First-principles data

- cubic Tl3VSe4 in I-43m: PBEsol volume 28.1 Å³ per atom
- Ba2SeTe in R-3m: PET-OMat-S (machine-learned potential) volume 40.8 Å³ per atom
- monoclinic MgHgSe2 in C2/m: MACE-MPA-0 (machine-learned potential) volume 26.7 Å³ per atom
- tetragonal HfTiSi2S8 in I-4m2, -2.25% uniaxial strain along [100]: rev-vdW-DF2 volume 19.7 Å³ per atom
- rhombohedral In2SeS in R3m: GAM (remark: doubtful: it relaxed to a cell whose proportions differ from the given one's by over 8%) volume 29.4 Å³ per atom
- cubic HfRu2Si in Fm-3m: r2SCAN volume 14.5 Å³ per atom
- rhombohedral Pd3Si2 in R-3m, +2.4% biaxial strain in the (0001) plane: MACE-MPA-0 (machine-learned potential) volume 15.3 Å³ per atom
- Y3Rh2Ag in P4/mmm: PBEsol volume 20.6 Å³ per atom
- ZrRuFeSi in F-43m: HSE06 volume 13.8 Å³ per atom
- monoclinic In2AlGaSbAs3 in Cm: HSE06 volume 27.1 Å³ per atom
- Sc2S in P4/nmm, +1.5% biaxial strain in the (100) plane: PET-OMat-S (machine-learned potential) volume 21.2 Å³ per atom
- delta′-NbN in P6_3/mmc: PBEsol volume 10.4 Å³ per atom; vs lab value: volume = 10.55 Å³/atom (diffraction)
- tetragonal PtAu2Zn3 in P4/mmm: PBEsol volume 14.9 Å³ per atom
- trigonal CsGaCdBr6 in P312: PBEsol volume 36.6 Å³ per atom
- orthorhombic OsCu5 in Cmmm: PBEsol volume 11.8 Å³ per atom
- Y2O2IBr in C2/m: HSE06+D3(BJ) volume 21.4 Å³ per atom
- LaN in P63/mmc: HSE06 volume 21.3 Å³ per atom; vs lab value: LaN (Fm-3m): volume = 18.62 Å³/atom (diffraction)
- cubic Cu2O in Pn-3m: r2SCAN volume 12.8 Å³ per atom; vs lab value: volume = 12.97 Å³/atom (diffraction)
- PtAl4Sn in P4/mmm: HSE06 volume 19.7 Å³ per atom
- orthorhombic SnSiGe2 in Pmm2, at 1.5 GPa: HSEsol volume 23.9 Å³ per atom
- monoclinic Cs3Rb5S4 in Pm: r2SCAN volume 37.7 Å³ per atom
- W2S3Se in Imm2: r2SCAN volume 19.1 Å³ per atom
- rhombohedral Cd4S3Se in R3m: Stillinger-Weber (force field) volume 25.5 Å³ per atom
- monoclinic Fe2CoPt3 in P2/m: PBEsol volume 13.3 Å³ per atom